DFT results

Q: What does MACE-MPA-0 (machine-learned potential) give for Cu3NiRuCo2 [Amm2]?
A: The volume is 11.9 Å^3/atom.

Task: estimate the PBEsol result for MoCrN2 [P4/mmm].
Answer: volume 9.3 Å^3/atom

Task: estimate the MACE-MPA-0 (machine-learned potential) result for SnZnAg2S3Te [Cm].
Answer: volume 25.6 Å^3/atom

Q: What does r2SCAN give for bismuth orthoniobate [P2/c]?
A: The volume is 13.2 Å^3/atom.
When BiNbO4 (P-1) is measured, the volume is 13.55 Å³/atom (diffraction).

Task: estimate the PBEsol result for Mn2MoMgB4 [Pmmm].
Answer: volume 9.5 Å^3/atom

Task: estimate the HSE06 result for CuSbTe2 [Cmmm].
Answer: volume 25.5 Å^3/atom

Q: What does PBEsol give for Sc2S3 [Fddd]?
A: The volume is 20.6 Å^3/atom.

Q: What does PBEsol give for K2CAs2 [I4/mmm] (remark: doubtful)?
A: The volume is 40.1 Å^3/atom.